Task: estimate the PET-MAD-S 1.6 (machine-learned potential) result for Pb₃CaSe₄ in #65.
Answer: volume 28.8 Å³/atom

Q: What does MS-B86bl give for Y₄CS₂ in #65?
A: The computed band gap is 0.00 eV.

Q: What does DFT (PBEsol) give for SnScMg₂ in #123?
A: The density of states within about 0.2 eV of the Fermi level is 0.375 states/eV per atom, the mean Fermi velocity is 6.392 10⁵ m/s, the shear modulus (Hill average) is 44.83 GPa, the Young's modulus (Hill average) is 107.8 GPa, the elastic constant C11 is 109.8 GPa and the elastic constant C12 is 50.67 GPa.

Task: estimate the hybrid DFT (HSE06) result for CuZrHf in #123 (on the lattice of HfTiCu).
Answer: density of states within about 0.2 eV of the Fermi level 0.382 states/eV per atom

Q: What does DFT (r2SCAN) give for CdSrBaF₆ in #44?
A: The mean electron mass is 0.59 m_e.

Q: What does r²SCAN+SOC give for In₂ZnAu in #194?
A: The density of states within about 0.2 eV of the Fermi level is 0.330 states/eV per atom.

In the lab, unstrained SiC (6H, P63mc) shows a static permittivity of 10.2 (low frequency).
Task: estimate the DFT (r2SCAN) result for 6H-SiC in #186 (+3% biaxial strain in the (11-20) plane).
Answer: static permittivity 10.2

In the lab, BeO (P63mc) shows a volume of 6.90 Å³/atom (diffraction).
Task: estimate the Tersoff (force field) result for BeO in #176.
Answer: volume 9.4 Å³/atom

Q: What does TPSSh give for Al₂PAs in #12 (on the lattice of Ga2PAs)?
A: The computed smallest direct gap is 1.127 eV.

Q: What does GFN1-xTB (tight binding) give for HfTi₄C₄ in #87?
A: The volume is 11.4 Å³/atom.

Q: What does DFT (r2SCAN) give for Ga₂Cu₃Dy in #191?
A: The net moment is 0.81 μB/atom.

Q: What does Hartree-Fock give for ThTeF2 in Pmmn (-2.4% uniaxial strain along [001], other dimensions held) (remark: without LO-TO splitting)?
A: The top optical phonon is 395 cm-1.